| Formula | Symmetry | System | measured | Functional | Remark | Result |
|---|---|---|---|---|---|---|
| ordered In0.5GaAl0.5O3 | #146 | +1% axial strain in the [0001] direction | - | HSE06@PBE | - | calculated minimum direct energy gap 4.041 eV |
| Ca6AuGa | #12 | - | - | PET-OMAD-S (machine-learned potential) | - | cell volume per atom 31.7 Å3/atom |
| Au2BrF | I41md | - | - | PBE+D3(BJ) | doubtful | static k value 7.6 |
| SnPbSi6 | P-42m | - | - | SCAN | - | E_form 0.20 eV per atom |
| GeBiSbSe4 | #119 | - | - | optB88-vdW | - | cell volume per atom 27.5 Å3/atom |
| ordered AlP0.5As0.5 | #160 | - | - | DFT (PBEsol) | doubtful: it includes the strain energy of another functional's geometry | E_form -0.49 eV per atom |
| CrNbN2 | #123 | FM ordering | - | r2SCAN meta-GGA | - | DOS within ~0.4 eV of E_F 0.378 states/eV per atom; spin polarization near E_F 14.95 %; maximum local spin moment 2.756 Bohr magnetons |
| AuAg7InBi | #6 | - | - | MACE-MPA-0 (machine-learned potential) | without LO-TO splitting | highest optical phonon frequency at Γ 144 cm⁻¹ |
| YNbO4 | #65 | - | - | DFT (PBEsol) | - | E_form -3.13 eV per atom |
| YCrO3 | #62 | (001) biaxial strain, ε_∥ = -1.5%, ε_⊥ = 0 | - | DFT (PBE) | not the ground state | average distance from each atom to its closest neighbor 2.027 Å; shortest center-to-vertex distance in the Y coordination polyhedron 2.220 Å; largest Y–ligand distance in the first coordination shell 2.635 Å |
| monoclinic TiO | - | - | volume 10.80 Å³/atom (diffraction) | DFT-LDA | - | cell volume per atom 10.2 Å3/atom |
| Sn2TiSiO8 | #119 | - | - | SevenNet-l3i5 (machine-learned potential) | without LO-TO splitting | highest optical phonon frequency at Γ 913 cm⁻¹ |
| SnGe2SiO8 | Cmmm | -1% uniaxial strain along [100] | - | DFT (PBEsol) | - | a-axis length 6.173 Å; b lattice parameter 6.339 Å; c 5.888 Å; ρ 6.055 g/cm³; average distance from each atom to its closest neighbor 1.856 Å; shortest center-to-vertex distance in the Si coordination polyhedron 1.777 Å |
| SnGe2O6 | #21 | - | - | DFT (PBE) | - | cell volume per atom 18.8 Å3/atom |
| CsCrTa2O7 | #26 | - | - | PBE+U | - | calculated band gap on the k-point mesh, which may exceed the true gap (0 if below 0.1 eV) 2.17 eV |
| zinc-blende BeSe | F-43m | +3% shear strain between [110] and [001] | - | DFT (PBEsol) | - | strain energy 3.183 meV/atom; τ 2.009 GPa |
| PbTaSbO6 | #216 | - | - | SevenNet-0+D3(BJ) (machine-learned potential) | - | E_form -1.95 eV per atom |
| CaB12Si | #123 | - | - | SevenNet-l3i5 (machine-learned potential) | - | lowest optical phonon frequency at Γ (imaginary shown as negative) -265.1 cm⁻¹ |
| LaY3N4 | Cmmm | +2% biaxial strain in the (001) plane | - | WC | doubtful: the gap is so narrow that the bands may be crossed or inverted | calculated minimum direct energy gap 0.113 eV |
| zinc-blende AlP | #216 | - | band gap 2.43 eV (zincblende, 300 K, indirect) | PBEsol+D3 | - | calculated electronic band gap 1.41 eV |
| ordered AlAs0.5Sb0.5 | #31 | - | - | GLLB-SC | - | hole eff. mass (directional harmonic avg.) 0.359 m_e |
| Ti3AlN4 | #156 | - | - | DFT (PBEsol) | - | DOS within ~0.2 eV of E_F 0.608 states/eV per atom; polycrystalline shear modulus in the Voigt-Reuss-Hill approximation 58.58 GPa; E_VRH 160.3 GPa; C11 288.0 GPa; C12 160.4 GPa; C13 169.5 GPa |
| layered hexagonal AlN | - | -1.2% axial strain in the [0001] direction | unstrained AlN (P63mc): electronic permittivity 4.6, refractive index 2.15 (at 413.3 nm) | DFT (PBEsol) | - | average high-frequency dielectric constant 4.654; long-wavelength index of refraction (isotropic average) 2.157; optical birefringence (extraordinary minus ordinary) 0.092 |
| ScInO3 | #155 | - | - | HSE06 hybrid DFT | - | calculated electronic band gap 4.56 eV |
| CdZnSi2O6 | R3 | +1.5% uniaxial strain along [1-100] | - | DFT (PBEsol) | - | strain energy 1.965 meV/atom; applied uniaxial stress (σ > 0 for tension) 4.289 GPa |
| cotunnite-type SrH2 | Pnma | - | density 3.26 g/cm³ (orthorhombic), a = 6.382, b = 3.874, c = 7.322 Å (powder X-ray diffraction, on the paper's own axes) | DFT (PBEsol) | - | ρ 3.471 g/cm³; average distance from each atom to its closest neighbor 2.449 Å; a-axis length 6.248 Å; b lattice parameter 3.812 Å; c 7.201 Å; ⟨d⟩ from the Sr site to its 9 NNs 2.558 Å |
| wurtzite H4NF | - | (0001) biaxial strain, ε = +1% | - | DFT-LDA | doubtful | hole eff. mass (directional harmonic avg.) 5.495 m_e |
| BaSrZn2O2S2 | Amm2 | -1.5% biaxial strain in the (001) plane | - | DFT (PBEsol) | - | electron band mass 0.43 m_e |
| Li2Au3F6 | #12 | - | - | DFT (PBE) | doubtful: the average over energy may be far from the value at the Fermi level itself, and can even change the other way | DOS within ~0.4 eV of E_F 0.388 states/eV per atom |
| CuAl3 | #12 | +1.2% axial strain in the [100] direction | - | DFT (PBE) | - | DOS within ~0.2 eV of E_F 0.353 states/eV per atom |
| antifluorite Mg2Ge | #225 | - | shear modulus 46.9 GPa (single crystal, isotropic average of measured single-crystal elastic constants), C11 118 GPa (single crystal, 298 K, adiabatic), C12 23 GPa (sound velocities), C44 47 GPa (single crystal, 298 K, adiabatic) | SevenNet-0 (machine-learned potential) | - | polycrystalline shear modulus in the Voigt-Reuss-Hill approximation 20.11 GPa; E_VRH 52.90 GPa; C11 76.40 GPa; C12 33.46 GPa; C44 19.24 GPa; ν_VRH 0.315 |
| NbZrSi2O8 | I-4m2 | +1.5% biaxial strain in the (110) plane | - | DFT (PBEsol) | - | perpendicular strain ε_⊥ along the (110) normal -1.962 % |